Simulation summary

r²SCAN+rVV10 predicts that GeIn2S5 (space group P6_3/mmc) has a volume of 24 Å³ per atom.

r²SCAN+U gives vanadium dioxide (space group Pmn2_1) a bulk modulus of 235 GPa. As measured, VO2 (monoclinic M1, P21/c) has a bulk modulus of 194 GPa (single crystal, 300 K, single-crystal XRD equation of state).

r2SCAN gives NiSbSc (space group F-43m) a shear modulus of 7 GPa and a Young's modulus of 20 GPa.

r2SCAN predicts that BaHfO6W (space group P312) has a volume of 16 Å³ per atom.